[r2SCAN+rVV10] Bi2C43O9 (P3): volume = 9.7 Å³/atom
[DFT-r2SCAN] Ba4CeMn3O12 (barium cerium manganese oxide) (R-3m): volume = 14.0 Å³/atom; vs experiment: volume 13.88 Å³/atom (diffraction)
[DFT-PBE] Si2H2O (Cm): volume = 17.3 Å³/atom
[DFT-PBE] sodium tantalum chloride (NaTaCl6) (R-3): volume = 29.2 Å³/atom; vs experiment: NaTaCl6 (P21/c): volume 26.33 Å³/atom (diffraction)
[DFT-PBE] zirconia (ZrO2) (P21/m): volume = 12.1 Å³/atom; vs experiment: ZrO2 (P21/c): volume 11.88 Å³/atom (diffraction)
[DFT-r2SCAN] Mg2Mn3ReO8 (C2/m): volume = 11.2 Å³/atom
[r2SCAN+U] NaCoAlF6 (R3): volume = 11.8 Å³/atom
[r2SCAN+U] VNa2SiO5 (P4/nmm): volume = 11.6 Å³/atom
[r2SCAN+rVV10] TaReTe2 (tantalum rhenium telluride) (P-6): volume = 27.3 Å³/atom
[r2SCAN+U] LiNi3O6 (lithium nickel oxide) (C2/m): volume = 10.0 Å³/atom
[DFT-r2SCAN] CuIrNb2O8 (copper iridium niobium oxide) (Imm2): volume = 11.1 Å³/atom
[DFT-r2SCAN] TiCr2 (I4/mmm): volume = 14.2 Å³/atom; vs experiment: TiCr2 (P63/mmc): volume 14.05 Å³/atom (diffraction)
[DFT-r2SCAN] WCoSi (P4122): volume = 12.1 Å³/atom
[DFT-r2SCAN] CuFe2InSe4 (copper iron indium selenide) (I-42m): volume = 23.5 Å³/atom
[r2SCAN+rVV10] diyttrium carbide (Y2C) (Fd-3m): volume = 22.8 Å³/atom; vs experiment: Y2C (R-3m): volume 22.71 Å³/atom (diffraction)
[HSEsol] Fr2HfCl6 (francium hafnium chloride) (I4/mmm): volume = 46.1 Å³/atom